crystal, symmetry, system, measured, theory, remark, work function φ [eV]
transjordanite (Ni2P), -, "(10-10) facet, thickness t = 10.1 Å", -, DFT (LDA), -, 5.13
WMo2C3, P-6m2, "(11-20) facet, thickness t = 7.2 Å", -, DFT (LDA), -, 4.70
Ag2NiSn, Pmn2_1, "(100) facet, thickness t = 9.1 Å", -, DFT-PBEsol, -, 4.60
HfSi4C5, I-4, "(100) facet, thickness t = 3.5 Å", -, DFT-PBE, -, 4.27
Be2PI, R3m, "sheet, 3 layers", -, PBE+D3(BJ), doubtful, 5.24
TaTiSi2, -, "(100) film, about 7 Å thick (on the ordered crystal's own axes), with Nb for the outermost Ti", -, DFT-PBE, -, 4.09
MoTe2, P2_1/m, "free-standing 2D crystal, 1L", "MoTe2 (1T' (monoclinic), P21/m): work function = 4.5 eV (film, UPS)", DFT (r2SCAN), -, 4.54
TaNI, P3m1, "free-standing 2D crystal, layer count 2", -, PBE+D3(BJ), doubtful, 3.31
AlCu, R-3m, "(10-10) facet, thickness t = 4.0 Å", -, DFT-PBE, -, 4.44
TiTaCN, R3m, "(11-20) facet, thickness t = 6.1 Å", -, DFT (r2SCAN), -, 3.76
WP, I4_1md, "(110) facet, thickness t = 3.4 Å", -, DFT-PBE, -, 4.32
CaF2-type NiSi2, -, "(111) facet, thickness t = 15.6 Å", NiSi2 (Fm-3m): work function = 5.03 eV, DFT (r2SCAN), -, 4.66
HfSi, -, "thin (100)-oriented layer, around 14 angstroms thick, outermost hafnium swapped out for titanium", -, optB88-vdW, -, 3.38
Ru4CoNiAl6, Cmmm, "(010) facet, thickness t = 6.2 Å", -, DFT-PBEsol, -, 4.90
HfPtGe2, Pmn21, "(100) surface, 7.7 Å film", -, DFT (LDA), -, 4.66
PtCuAl4, I422, "(100) facet, thickness t = 6.1 Å", -, DFT-PBE, -, 4.37